Calculated properties

Ti₂Ge₅C₇ (#160), (0001) biaxial strain, ε = +1.2% | rev-vdW-DF2 | theoretical band gap 0.94 eV
lithium orthotantalate (#12), (001) biaxial strain, ε = -1% | HSE06 | theoretical smallest direct gap 3.775 eV [experiment: unstrained Li3TaO4 (alloy, Fm-3m): smallest direct gap 4.95 eV (diffuse reflectance)]
SnGaZr₄N₂ (#187) | MACE-MPA-0 (machine-learned potential) | shear modulus (Hill average) 73.81 GPa | Young's modulus (Hill average) 190.8 GPa | elastic constant C11 252.5 GPa | elastic constant C12 107.0 GPa | elastic constant C13 111.1 GPa | elastic constant C33 216.5 GPa
Pb₃STeSe (#12) | PET-OMat-S (machine-learned potential) | shear modulus (Hill average) 22.78 GPa | Young's modulus (Hill average) 58.30 GPa | highest zone-centre vibration of the computed cell 180.7 cm⁻¹ | energy of mixing from Pb3STe2 and Pb3SSe2 in the P-3m1 structure 9.588 meV/atom | Poisson's ratio (Hill average) 0.280 | longitudinal speed of sound in a polycrystal 3.100 km/s
VWAgPt (Pmmm) | PBEsol | volume 14.8 Å³ per atom
YNi4In (F-43m) | PBEsol+DMFT | largest lasting moment of a d shell in the paramagnet 0.092 μB | largest instantaneous moment of a d shell 1.012 μB | mass enhancement of the quasiparticles 1.490
Cu₃RbSe₂ (#164) | LDA | formation energy -0.35 eV per atom
SiGe7 (P-4m2), at 8 GPa | PBEsol | volume 20.6 Å³ per atom
MoAgLiO₄ (#82) | BEEF-vdW | mean electron effective mass 1.00 electron masses
beta-lead(II) oxide (#57) | r²SCAN+rVV10 | lowest optical phonon at the zone centre (negative if imaginary) 57.02 cm⁻¹
Hf5In (P4/mmm), on the lattice of Nb5In | PBEsol | density of states within about 0.2 eV of the Fermi level 1.224 states/eV per atom | Drude plasma energy (mean over directions) 4.523 eV | Drude plasma energy (in the basal plane) 5.223 eV | Drude plasma energy (along c) 2.608 eV | resistivity times mean free path, ρλ (mean over directions) 8.768 10⁻¹⁶ Ω m² | resistivity times mean free path, ρλ (in the basal plane) 6.689 10⁻¹⁶ Ω m²
Zn₂BeTe₃ (#156), under 1 GPa | PET-MAD-S 1.6+D3(BJ) (machine-learned potential) | lowest optical phonon at the zone centre (negative if imaginary) 43.10 cm⁻¹
SrCu2O2 (I41/amd) | CHGNet 0.3.0 (machine-learned potential) | volume 15.0 Å³ per atom
strontium zinc oxide (#166) | rigid-ion Morse (force field) (remark: doubtful: it relaxed to a cell whose proportions differ from the given one's by over 8%) | elastic constant C11 54.09 GPa | elastic constant C12 22.19 GPa | elastic constant C13 34.88 GPa | elastic constant C33 205.2 GPa | elastic constant C44 -36.30 GPa
AgLuFr₂I₆ (#225) | r²SCAN | volume 43.6 Å³ per atom
InScLuF₇ (#38) | SevenNet-0 (machine-learned potential) | volume 15.8 Å³ per atom
AlTaHf (#46) | PBEsol | lowest optical phonon at the zone centre (negative if imaginary) 55.99 cm⁻¹ | electron-phonon coupling constant λ 0.448 | electrons' mean free path at 300 K 4.662 nm
InPd₂F₈ (#12), uniaxial [010] strain of +1%, laterally clamped | r²SCAN (remark: without LO-TO splitting) | highest zone-center phonon frequency 593 cm⁻¹
GaKSe₂ (#140), at the lattice parameters of KGaPo₂ | HISS | theoretical smallest direct gap 2.606 eV
SnHg₃SeTe₃ (#123), at the lattice parameters of Pb₃SnSeTe₃ | r²SCAN | mean distance to the nearest neighbour 2.988 Å | mean distance from the Hg site to its 6 nearest neighbours 3.185 Å
InCuMg (#216) | PET-OMat-S (machine-learned potential) | longitudinal speed of sound in a polycrystal 3.883 km/s | transverse speed of sound in a polycrystal 1.808 km/s | elastic Debye temperature 221.3 K
boron monosulfide (#42) | r²SCAN+D3(BJ) | theoretical band gap 2.26 eV [experiment: BS (rhombohedral (r-BS), R-3m): optical gap 3.1 eV (powder, absorption onset at 400 nm, p-type, UV-vis absorption)]
CuAlBi (P63mc) | r²SCAN | lowest optical phonon at the zone centre (negative if imaginary) 15.62 cm⁻¹
WF5 (C2/c), +1.2% biaxial strain in the (001) plane | rVV10 | density of states within about 0.4 eV of the Fermi level 0.589 states/eV per atom | energy relative to the unstrained cell 0.398 meV/atom | mean in-plane stress, positive in tension 0.384 GPa